MgCr2O4 in Cmcm
functional: B3LYP
computed electronic band gap: 4.11 eV
experiment: MgCr2O4 (Fd-3m): optical gap = 1.95 eV (nanostructure, diffuse reflectance)

alpha-TeO2 in P41212
functional: r2SCAN0
computed electronic band gap: 5.29 eV
experiment: optical gap = 3.75 eV (α)

wurtzite magnesium telluride, geometry: r2SCAN-rVV10
functional: LAK
computed electronic band gap: 3.48 eV
experiment: band gap = 3.49 eV (β, wurtzite, direct)

double perovskite Ba2MgWO6 in Fm-3m, on the r2SCAN structure
functional: HSE06
computed electronic band gap: 4.34 eV

tetragonal TlSe in I4/mcm, on the r2SCAN+rVV10 structure
functional: r2SCAN0
computed electronic band gap: 1.23 eV
experiment: band gap = 0.74 eV (298 K)

monoclinic zirconium tetrachloride (ZrCl4) in P2/c
functional: HSE06
computed electronic band gap: 5.10 eV

rock-salt nickel oxide, cell and ions relaxed in r2SCAN+U
functional: r2SCANh
computed electronic band gap: 4.01 eV
experiment: band gap = 3.6 eV (direct)

ceria (CeO2) in Fm-3m, r2SCAN-optimized structure
functional: HSE06
computed electronic band gap: 3.52 eV
experiment: band gap = 3.15 eV